compound, space group, system, method, remark, net magnetic moment μ [μ_B/atom], experiment
CrVN₂, No. 123, -, r2SCAN meta-GGA, -, 0.85, -
CoIr, No. 166, +1.6% uniaxial strain along [11-20], DFT-LDA, not the ground state, 0.70, -
AlRuMnTa, No. 216, -0.5% biaxial strain in the (001) plane, DFT (PBE), -, 0.24, -
Co₅HgO₆, No. 156, at 8 GPa, DFT (PBEsol), -, 1.14, -
Cr₃AsO₇, No. 160, -, PBE+U, -, 0.82, -
RuPdSi, No. 189, +1% biaxial strain in the (0001) plane, DFT (PBEsol), -, 0.10, -
Ca2CuFe2P4, Ibam, -, DFT (PBE), -, 0.00, -
Pt₉FeMn₂, No. 123, -, DFT (PBE), -, 1.10, -
CuNi₂Ir, No. 139, -, SCAN, -, 0.41, -
PrOCl, No. 129, -1.5% biaxial strain in the (001) plane, DFT-LDA, -, 0.67, -
perovskite CoSrO₃, -, +2% biaxial strain in the (111) plane, DFT (PBE), -, 0.50, "unstrained CoSrO3 (cubic perovskite, Pm-3m): saturation moment per atom 0.5 μB"
Mn₅PbSeTe₅, No. 156, -, RPBE, -, 2.06, -